According to hybrid DFT (HSE06), C4H6O3 (P21/c) has a calculated least direct gap of 7.93 eV. At the r²SCAN+rVV10 level, the SnAg₃Li₃(123̄0) surface (P6₃/m, No. 176) shows a surface energy of 0.91 J/m². At the r²SCAN+rVV10 level, IrRu₂ (Cmcm, No. 63) shows a bulk modulus of 366 GPa. As measured, IrRu2 (alloy, P63/mmc) has a bulk modulus of 316 GPa (X-ray diffraction in a diamond anvil cell). According to r²SCAN+D4, 3R-NbS2 (R3m) (no spin) has a formation energy of -1.22 eV per atom. As measured, NbS2 (phase not stated) has a formation enthalpy of -356 kJ/mol (298.15 K). At the DFT (PBEsol) level, GaRu₄Zr₃ (P4/mmm, No. 123) shows a bulk modulus of 205 GPa. At the DFT (r2SCAN) level, AlHf₂₄Ge₁₅ (Imm2, No. 44) shows a shear modulus of 90 GPa and a Young's modulus of 222 GPa. According to G0W0 from r²SCAN, hexagonal SrNiO3 (P63/mmc) (start: r²SCAN) has a least direct gap by G0W0 from r2SCAN of 2.98 eV and an excess of the least direct gap over the band gap by G0W0 from r2SCAN of 0.18 eV. According to r²SCAN+U, ScCuBa₂O₄ (P4/mmm, No. 123) has a bulk modulus of 97 GPa. At the DFT (r2SCAN) level, CdTl₂GeTe₄ (I4̄2m, No. 121) shows a volume of 32.9 Å³ per atom. When it is measured, the volume is 31.08 Å³/atom (175 K, diffraction). According to DFT (r2SCAN), Fe₁₁CrSi₄ (R3̄m, No. 166) has a largest atomic moment of 2.70 μB, a magnetisation of 0.00 T and a size of the spin polarisation at Fermi level of 0.00 %. At the hybrid DFT (HSE06) level, Ca2CdP2 (Cmc21) shows a calculated band gap of 2.02 eV. Measurements on it find an optical gap of 1.98 eV (at an unstated temperature, by optical measurements). According to DFT (PBEsol), the InCa₂(010) surface (Pnma, No. 62) has a work function of 3.23 eV. At the DFT (r2SCAN) level, the (110) surface of tetragonal spinel LiZnNbO4 (P4322) shows a surface energy of 0.89 J/m². According to DD-r²SCANH with spin-orbit coupling, SnGaCuSe₄ (I4̄, No. 82) has an excess of the least direct gap over the band gap by DD-r2SCANH of 0.00 eV. At the r²SCAN+rVV10 level, Ta3SiTe6 (Pnma) shows a bulk modulus of 41 GPa. At the hybrid DFT (HSE06) level, TmAuMo2O8 (Pmmn) shows a volume of 18.1 Å³ per atom. At the DFT (r2SCAN) level, the Ga₃Sr₄Ge(001) surface (Pmm2, No. 25) shows an adsorption energy of whole NH3 in r2SCAN of -0.66 eV. At the r²SCAN+rVV10 level, In₃Se₂ (R3̄m, No. 166) shows an elongation of the equilibrium shape of 1, a flatness of the equilibrium shape of 1.32, a share of the equilibrium shape on its main form of face of 35 %, a mean surface energy of the equilibrium shape of 0.38 J/m², a formation energy of a 5 nm particle of -0.401 eV per atom and a sphericity of the equilibrium shape of 0.93. At the the study of a defect in HSE06 (with r²SCAN+rVV10's lattice and size correction) level, the point defect Naᵢ in AlMg₂AgTe₄ (I4̄2m, No. 121) shows a defect's donor level by HSE06, below the conduction-band bottom of 0.37 eV, a defect's acceptor level by HSE06, above the valence-band top of 2.33 eV and a defect's deepest level by HSE06, from the nearer band edge of 0.37 eV. According to r²SCAN+rVV10, PbTlRh₃S₂ (R3̄m, No. 166) has a density of 10.02 g/cm³, an energy above competing phases of 25 meV/atom, a cohesive energy of 4.61 eV/atom and a states at Fermi level of 0.23 per eV per atom. At the DFT (r2SCAN) level, Mg2ZnO3 (Immm) shows an electronic permittivity by r2SCAN of 3.51. According to DFT (r2SCAN), VNi (P4/mmm) has an energy of the cheapest swap of two unlike atoms of 1.09 eV. According to DFT (r2SCAN), FeMo₃Ta₄ (Pmmm, No. 47) has a net magnetic moment of 0.00 μB per atom. At the r²SCAN+rVV10 level, scandium oxybromide (Pmmn, No. 59) shows a formation energy of -3.08 eV per atom.